ordered Sn0.2Si0.8C [R3m], at 6 GPa / PET-MAD-S 1.6 (machine-learned potential) / volume per atom 11 Å^3/atom
Ti2VSnSe8 [P-3m1], -2.4% biaxial strain in the (0001) plane / PBE+D3(BJ) / volume per atom 21 Å^3/atom
Sc4InGaN6 [C2/m] / GGA-PBEsol / volume per atom 11 Å^3/atom
ordered In0.5Ga0.5Se [R3m], +1.5% uniaxial strain along [1-100] / PET-OMAD-S+D3(BJ) (machine-learned potential) / volume per atom 25 Å^3/atom
Ga6AlP2As5 [R3m] / SCAN (remark: doubtful: the cell isn't fully relaxed) / volume per atom 22 Å^3/atom
PbFCl [P63/mmc], -0.5% uniaxial strain along [0001] / GGA-PBEsol / volume per atom 20 Å^3/atom; vs expt.: unstrained PbFCl (P4/nmm): volume 20.40 Å³/atom (diffraction)
defect chalcopyrite HgIn2Se4, -0.75% biaxial strain in the (001) plane / GGA-PBE / volume per atom 30 Å^3/atom; vs expt.: unstrained HgIn2Se4 (I-4): volume 28.00 Å³/atom (diffraction)
LiBiTi2O6 [Pmm2] / GGA-PBE / volume per atom 14 Å^3/atom
Al4Ga3N5As2 [R3m] / GGA-PBEsol / volume per atom 13 Å^3/atom
KMgP [P4/nmm] / LAK / volume per atom 25 Å^3/atom
Sc2InN3 [I4/mmm] / GGA-PBEsol / volume per atom 12 Å^3/atom
ordered Sc0.5Ga0.5N [P3m1] / MACE-MPA-0 (machine-learned potential) / volume per atom 13 Å^3/atom
CaCdC2O6 [R-3] / LDA+U / volume per atom 11 Å^3/atom
Cd4Se2STe [Pmm2], +1.5% uniaxial strain along [100] / Stillinger-Weber (force field) / volume per atom 29 Å^3/atom
AlB3N4 [Imm2], at 1.5 GPa / PBE+D3(BJ) / volume per atom 9 Å^3/atom
AgSn [P4/mmm] / GGA-PBE / volume per atom 22 Å^3/atom